First-principles data

compound & space group & case & experiment & functional & remark & result \\
\hline
Na6SiTe & Pmmm & - & - & PET-OMAD-S (machine-learned potential) & without LO-TO splitting & ω_max(Γ) 244 cm-1 \\
Sc5InN6 & P2/m & - & - & DFT (r2SCAN) & - & average volume per atom 11.6 Å³/atom \\
HfZrGe2O8 & Pm & - & - & MACE-MPA-0 (machine-learned potential) & - & lowest Γ-point phonon frequency excluding acoustic modes (imaginary reported as negative) 92.99 cm-1 \\
MnHg2Ge2 & Fmmm & - & - & vdW-DF-C09 & not the ground state & average volume per atom 19.2 Å³/atom \\
bismuth vanadate & Cmmm & - & BiVO4 (Pbcn): volume = 13.44 Å³/atom (diffraction) & DFT-PBE & - & average volume per atom 13.1 Å³/atom \\
HfTi3O8 & C222 & - & - & DFT-PBE & - & E_form -3.16 eV/atom \\
hcp cadmium & - & at 8 GPa & Cd (P63/mmc) at ambient pressure: volume = 21.59 Å³/atom (diffraction) & DFT-PBEsol & - & average volume per atom 19.0 Å³/atom \\
CSi11 & Cm & - & - & DFT-PBE & - & E_form 0.11 eV/atom \\
RuCo2PdSi8 & R3m & - & - & WC & doubtful: it includes the strain energy of another functional's geometry & E_form -0.42 eV/atom \\
GeSi9 & I-4 & -1.6% biaxial strain in the (001) plane & - & MACE-MPA-0 (machine-learned potential) & - & elastic strain energy 4.186 meV/atom; mean in-plane stress σ_∥ (positive = tensile) -2.034 GPa \\
AuCu3Ge4 & P2/m & - & - & PET-OMAD-S (machine-learned potential) & - & average volume per atom 16.0 Å³/atom \\
HfAg3 & P63/mmc & - & - & PET-OMat-S (machine-learned potential) & - & elastic stiffness constant C44 29.89 GPa; ν_VRH 0.371; polycrystalline longitudinal sound velocity 3.609 km s⁻¹; polycrystalline transverse sound velocity 1.635 km s⁻¹; Θ_D (elastic) 206.1 K \\